Benchmark for RbCrP2O7 (P21/c)

Volume
- calculated, r²SCAN+U: 13.39 Å³/atom
- lab: 13.28 Å³/atom (298 K, diffraction)